Simulation summary

GaNi₂Pt [P4/mmm, tetragonal] was studied in TM, where its D(E) averaged from about 0.2 eV below to about 0.2 eV above E_F equals 0.656 states/eV per atom, its ⟨v_F⟩ equals 2.982 10⁵ m/s, its spin polarization near E_F equals -42.02 % and its largest atomic spin magnetic moment equals 0.402 μB. Within PBEsol, ZrAuZn4 [P6/mmm] (+0.8% biaxial strain in the (11-20) plane) is found to have a D(E) averaged from about 0.2 eV below to about 0.2 eV above E_F of 0.404 states/eV per atom, a total energy per atom referenced to zero strain of 1.428 meV per atom and an average in-plane normal stress (+ tensile, − compressive) of 1.723 GPa. Hf₂Ge [I4/mcm, tetragonal] (+3% shear deformation between [001] and [110]) was studied in PBEsol, where its D(E) averaged from about 0.2 eV below to about 0.2 eV above E_F equals 0.391 states/eV per atom, its total energy per atom referenced to zero strain equals 6.256 meV per atom and its shear stress equals 3.543 GPa. Within HSE06, MgHfPtZn [F-43m] (+0.75% biaxial strain in the (001) plane) is found to have a D(E) averaged from about 0.2 eV below to about 0.2 eV above E_F of 0.362 states/eV per atom, a ⟨v_F⟩ of 5.054 10⁵ m/s, a total energy per atom referenced to zero strain of 0.740 meV per atom and an average in-plane normal stress (+ tensile, − compressive) of 0.909 GPa. Within rSCAN, Ba3InO [Pm-3m] is found to have a D(E) averaged from about 0.2 eV below to about 0.2 eV above E_F of 0.952 states/eV per atom. Within HISS, GaMoNbSc [P4mm, tetragonal] (-0.5% (110) biaxial strain) is found to have a D(E) averaged from about 0.2 eV below to about 0.2 eV above E_F of 0.446 states/eV per atom, a ⟨v_F⟩ of 4.490 10⁵ m/s, a total energy per atom referenced to zero strain of 0.304 meV per atom and an average in-plane normal stress (+ tensile, − compressive) of -0.696 GPa. FeB [Cmcm, orthorhombic] (+4.5% shear deformation between [100] and [001]) was studied in LDA, where its D(E) averaged from about 0.2 eV below to about 0.2 eV above E_F equals 0.816 states/eV per atom, its ⟨v_F⟩ equals 2.705 10⁵ m/s, its spin polarization near E_F equals -46.41 %, its largest atomic spin magnetic moment equals 1.393 μB, its total energy per atom referenced to zero strain equals 11.42 meV per atom and its shear stress equals 10.71 GPa. In experiments on unstrained FeB (Pnma), the ordered moment is 1.1 μB (for Fe, 4 K, magnetisation). Within r2SCAN-L, RhAuMg₂ [Fm-3m, cubic] is found to have a D(E) averaged from about 0.2 eV below to about 0.2 eV above E_F of 0.491 states/eV per atom and a ⟨v_F⟩ of 6.120 10⁵ m/s. ZrGe [Cmcm, orthorhombic] ((001) biaxial strain, ε_∥ = +3%, ε_⊥ = 0) was studied in SCAN, where its D(E) averaged from about 0.2 eV below to about 0.2 eV above E_F equals 0.362 states/eV per atom, its ⟨v_F⟩ equals 4.404 10⁵ m/s, its total energy per atom referenced to zero strain equals 29.67 meV per atom and its average in-plane normal stress (+ tensile, − compressive) equals 7.963 GPa. Within r2SCAN, RhLa₂ [R-3m, rhombohedral] (remark: doubtful: it relaxed to a cell whose proportions differ from the given one's by over 8%) is found to have a D(E) averaged from about 0.2 eV below to about 0.2 eV above E_F of 1.044 states/eV per atom and a ⟨v_F⟩ of 3.500 10⁵ m/s. AuPtAg₂Ba [I4mm, tetragonal] (same cell size and shape as BaMg₂PtAu) was studied in PBEsol, where its D(E) averaged from about 0.2 eV below to about 0.2 eV above E_F equals 0.345 states/eV per atom, its orientationally averaged unscreened plasma frequency equals 4.248 eV, its intraband plasma energy for polarisation parallel to the basal plane equals 3.901 eV, its Drude ħω_p (c-axis component) equals 4.870 eV, its orientationally averaged ρλ figure of merit equals 19.34 10⁻¹⁶ Ω m² and its in-plane ρλ product equals 23.74 10⁻¹⁶ Ω m². PbHgCu₂SSe₃ [Cm, monoclinic] was studied in OFR2, where its D(E) averaged from about 0.2 eV below to about 0.2 eV above E_F equals 0.297 states/eV per atom. Within rSCAN, WSi3C4 [Amm2] is found to have a D(E) averaged from about 0.2 eV below to about 0.2 eV above E_F of 0.268 states/eV per atom. GaAsSiO [P4/nmm, tetragonal] was studied in AM05, where its D(E) averaged from about 0.2 eV below to about 0.2 eV above E_F equals 0.295 states/eV per atom. Within HSE12s, CaIrSi3 [I4mm] is found to have a D(E) averaged from about 0.2 eV below to about 0.2 eV above E_F of 0.318 states/eV per atom. AgPdMg₂ [P4/mmm, tetragonal] was studied in r2SCAN (remark: doubtful), where its D(E) averaged from about 0.2 eV below to about 0.2 eV above E_F equals 0.326 states/eV per atom and its ⟨v_F⟩ equals 9.336 10⁵ m/s.